First-principles data

r2SCAN gives trigonal Na2BaMgV2O8 (space group P-3, trigonal) a high-frequency dielectric constant ε_∞ of 3.27, a minimum optical phonon frequency at q = 0 of 67 cm^-1 and a highest zone-centre vibrational frequency including the LO shift of 952 cm^-1. r2SCAN predicts that trigonal Sr3ZnSb2O9 (space group P-3m1, trigonal) has an average volume per atom of 12.8 Å³/atom. HSE06 gives Cu2CdSiS4 (space group Pmn21) an average volume per atom of 19.5 Å³/atom. When it is measured, the volume is 19.24 Å³/atom (diffraction). r2SCAN predicts that hexagonal La3PdPt2Sn3 (space group P-62m, hexagonal) has an enthalpy of formation of -1.11 eV atom⁻¹. r2SCAN+rVV10 predicts that orthorhombic RaPdO2 (space group Cmcm, orthorhombic) has an enthalpy of formation of -1.76 eV atom⁻¹. r2SCAN predicts that tetragonal Ni2Zn3 (space group I4/mmm, tetragonal) has an enthalpy of formation of -0.20 eV atom⁻¹. PBEsol, quasi-harmonic to first order gives orthorhombic Sr2PdPtP2 (space group Imm2, orthorhombic) an average linear thermal expansion coefficient at room temperature (PBEsol) of 11.7 ppm/°C, a PBEsol mean coefficient of linear thermal expansion (CLTE) between 300 and 1000 K of 12.3 ppm/°C and an average Grüneisen parameter at room temperature (PBEsol) of 1.64. Boltzmann equation in r2SCAN gives FrUTaO6 (space group P21) (temperature: 300) an orientationally averaged κ_lat at room temperature from r2SCAN of 1.44 W m⁻¹ K⁻¹, a 300 K lattice thermal conductivity (LTC) in the lowest-κ direction from r2SCAN Boltzmann transport calculations of 1.40 W m⁻¹ K⁻¹, a max/min LTC anisotropy at room temperature (DFT-r2SCAN + BTE) of 1.06, a mean relative phonon linewidth at room temperature (r2SCAN) of 4.3 % and a coherence fraction κ_C/(κ_P + κ_C) at room temperature from r2SCAN BTE calculations of 43 %. r2SCAN, from the optical spectrum gives orthorhombic CaNiAu2 (space group Cmcm, orthorhombic) an ω_p,intra of 3.98 eV. r2SCAN, of the electrons alone, at long wavelengths gives tetragonal NaBaP (space group P4/nmm, tetragonal) a birefringence magnitude of 0.144 and an index of refraction of 2.776. LAK gives hexagonal Na3Bi (space group P6_3/mmc, hexagonal) a calculated E_g,dir − E_g (LAK) of 0.00 eV. r2SCAN predicts that CdTi(BO3)2 (space group P312) has a calculated E_g of 3.32 eV.